DFT results

- copper titanium oxide (CuTi<sub>2</sub>O<sub>5</sub>) [#15]: r2SCAN+U formation energy from the elements -2.59 eV per atom
- Cs3CoO3I [P-1]: r2SCAN+U+rVV10 formation energy from the elements -1.49 eV per atom
- gold molybdenum oxide (Au<sub>2</sub>MoO<sub>4</sub>) [#141]: DFT (PBE) formation energy from the elements -1.04 eV per atom
- brannerite UTi<sub>2</sub>O<sub>6</sub>: DFT (PBE) formation energy from the elements -3.11 eV per atom; vs measured: formation enthalpy = -2978 kJ/mol, or -3.429 eV per atom (for the composition U₀.₉₇Ti₂.₀₃O₆, at 298 K, by oxide melt solution calorimetry)
- intermetallic U<sub>2</sub>Ta [#191]: DFT (r2SCAN) formation energy from the elements 0.00 eV per atom
- YMg2Rh3 [P4/mmm]: DFT (r2SCAN) formation energy from the elements -0.60 eV per atom
- Ba1 F9 Li1 Mg1 Pb2 [#8]: hybrid DFT (HSE06) formation energy from the elements -3.10 eV per atom
- magnesium iron tin sulfide (Mg<sub>3</sub>Fe<sub>2</sub>SnS<sub>8</sub>) [#166]: DFT (r2SCAN) formation energy from the elements -0.95 eV per atom